Simulation summary

Zr₃TiGe₄Si₄ (C222) was studied in DFT-PBEsol, where its cell volume per atom equals 16.4 Å^3/atom.

CsMn2P2 (I4/mmm) was studied in DFT-PBE, where its cell volume per atom equals 21.6 Å^3/atom. Experimentally, CsMn2P2 (I4/mmm) has a volume of 23.87 Å³/atom (diffraction).